With PBE+D3(BJ), we obtain for trigonal PtVHfSe₆ (#156) (+1% biaxial strain in the (11-20) plane) a volume of 21.7 Å³/atom.

With DFT (PBEsol), we obtain for zinc-blende hafnium monocarbide a volume of 15.6 Å³/atom.

With SevenNet-l3i5 (machine-learned potential), we obtain for cubic Sn₂LaNaO₆ (#225) (at 5 GPa) a volume of 13.1 Å³/atom.

Calculations on cubic Hf₃GeO₈ (#215) (+2% biaxial strain in the (111) plane) with DFT (PBE) yield a volume of 11.0 Å³/atom.

Calculations on orthorhombic ordered Zr₀.₅Ti₀.₅Ge (#51) with MACE-MPA-0 (machine-learned potential) (remark: doubtful) yield a volume of 17.8 Å³/atom.

Calculations on orthorhombic ZrAg₂CaTe₄ (#35) with SevenNet-l3i5 (machine-learned potential) yield a volume of 29.1 Å³/atom.

With MACE-MPA-0 (machine-learned potential), we obtain for orthorhombic ordered InSe₀.₅S₀.₅ (#31) a volume of 27.0 Å³/atom.

With DFT (r2SCAN), we obtain for NbMo3 (Cmmm) (-2% uniaxial strain along [010]) a volume of 16.1 Å³/atom.

Calculations on orthorhombic NbZr₂N₃ (#71) (+1.2% biaxial strain in the (001) plane) with DFT (PBE) yield a volume of 11.8 Å³/atom.

With DFT (PBE), we obtain for monoclinic scandium tantalate (#4) (-0.5% uniaxial strain along [100]) a volume of 11.1 Å³/atom.

Calculations on tetragonal AlGaNiRu (#99) with DFT (PBEsol) yield a volume of 12.6 Å³/atom.

With DFT (PBEsol), we obtain for orthorhombic calcium thiogallate (#66) a volume of 21.3 Å³/atom. In the lab, CaGa2S4 (P21/c) shows a volume of 22.55 Å³/atom (270 K, diffraction).

With PET-OMat-S (machine-learned potential), we obtain for tetragonal MoTiCa₂O₆ (#123) a volume of 12.4 Å³/atom.

Calculations on tetragonal Sn₂Ni₂CuAg₃ (#115) with SevenNet-l3i5 (machine-learned potential) (remark: doubtful: it relaxed to a cell whose proportions differ from the given one's by over 8%) yield a volume of 16.2 Å³/atom.

With MACE-MPA-0 (machine-learned potential), we obtain for rhombohedral Fe₃Co₂ (#166) a volume of 11.7 Å³/atom.

Calculations on monoclinic AlGa₆InN₈ (#6) (-1% biaxial strain in the (010) plane) with DFT (r2SCAN) yield a volume of 11.6 Å³/atom.